DFT results

optB86b-vdW predicts that MgO4Ru [P2/c] (remark: doubtful: it includes the strain energy of another functional's geometry) has a ΔE_f of -1.66 eV/atom. r²SCAN+SOC predicts that BaCuGa3 [I4mm] has a ΔE_f of -0.39 eV/atom. DFT-r2SCAN gives AuPdZr4 [Cmmm] a ΔE_f of -0.48 eV/atom. DFT-HSE06 gives As3Ga3In2P2 [R3m] (remark: doubtful: it includes the strain energy of another functional's geometry) a ΔE_f of -0.39 eV/atom. SCAN gives Cr3Sb8W [P422] (remark: doubtful: it includes the strain energy of another functional's geometry) a ΔE_f of 0.12 eV/atom. DFT-PBEsol predicts that Rh5Ru [P4/mmm] has a ΔE_f of 0.01 eV/atom. DFT-r2SCAN predicts that AgAuCuTaTe4 [P222] has a ΔE_f of -0.29 eV/atom. DFT-PBEsol predicts that In2GaAl2Sb5 [R3m] has a ΔE_f of -0.08 eV/atom. DFT (LDA) gives Ti3ZnN2 [P63/mmc] a ΔE_f of -1.58 eV/atom. revTPSS gives HfO4Zn2 [C2/m] (remark: doubtful: it includes the strain energy of another functional's geometry) a ΔE_f of -2.24 eV/atom. MS2 gives NaCuHgSnSSe3 [P1] (remark: doubtful: it includes the strain energy of another functional's geometry) a ΔE_f of -0.44 eV/atom. MS-PBEl gives Al2CHf4N [P-3m1] a ΔE_f of -0.90 eV/atom. RPA@r²SCAN gives Ga2AlBN4 [P3m1] a ΔE_f of -0.77 eV/atom. MACE-MPA-0 (machine-learned potential) predicts that yttrium indium oxide (YInO3) [R3c] has a ΔE_f of -2.68 eV/atom. r²SCAN+rVV10 gives TiIrSi [P-62m] a ΔE_f of -1.04 eV/atom. MACE-MPA-0 (machine-learned potential) gives AlCuMo [P4/nmm] a ΔE_f of -0.18 eV/atom. LAK gives CuAu-ordered copper aluminum diselenide (remark: doubtful: it includes the strain energy of another functional's geometry) a ΔE_f of -0.73 eV/atom. AM05 gives Sc3HfAl8 [P3m1] (remark: doubtful: it includes the strain energy of another functional's geometry) a ΔE_f of -0.47 eV/atom. RPA@r²SCAN predicts that PdSi2Zr2 [Immm] has a ΔE_f of -0.93 eV/atom. HSE06+D3(BJ) gives Ti3Te5Se [P31m] a ΔE_f of -0.90 eV/atom. r²SCAN+rVV10 predicts that ordered PtSe0.75S1.25 [P3m1] (remark: doubtful: it includes the strain energy of another functional's geometry) has a ΔE_f of -0.48 eV/atom. MACE-MPA-0 (machine-learned potential) gives Mo2S4V [C2/m] (remark: not the ground state) a ΔE_f of -0.77 eV/atom. DFT-r2SCAN predicts that SrZn2Al2 [I4/mmm] has a ΔE_f of -0.33 eV/atom. DFT-PBEsol predicts that Ru4V3Zr [P4/mmm] has a ΔE_f of -0.25 eV/atom. PBEsol+D3 predicts that Al5P4As [I-4m2] (remark: doubtful: it includes the strain energy of another functional's geometry) has a ΔE_f of -0.53 eV/atom. DFT-r2SCAN predicts that AlAs5GaIn3 [Cm] has a ΔE_f of -0.44 eV/atom. DFT (LDA) gives Cu2La4LiSi4Zn [Imm2] (remark: doubtful: it includes the strain energy of another functional's geometry) a ΔE_f of -0.56 eV/atom. r²SCAN+D3(BJ)-ATM predicts that ordered In0.5Ga0.5N [P2/m] (remark: doubtful: it includes the strain energy of another functional's geometry) has a ΔE_f of -0.03 eV/atom. DFT (LDA) predicts that CaO8TeZr2 [Cmmm] (remark: doubtful: it includes the strain energy of another functional's geometry) has a ΔE_f of -2.96 eV/atom. DFT (LDA) predicts that GeSi3Ta4Zr4 [Amm2] (remark: doubtful: it includes the strain energy of another functional's geometry) has a ΔE_f of -0.73 eV/atom. PET-MAD-S 1.6 (machine-learned potential) predicts that AlMg4 [I4/m] has a ΔE_f of 0.01 eV/atom. Experimentally, MnB2 (P6/mmm) has a formation enthalpy of -63.3 kJ/mol, or -0.2187 eV/atom (298 K, solution calorimetry). rev-vdW-DF2 gives AlB2-type manganese diboride (remark: doubtful: it includes the strain energy of another functional's geometry) a ΔE_f of -0.30 eV/atom.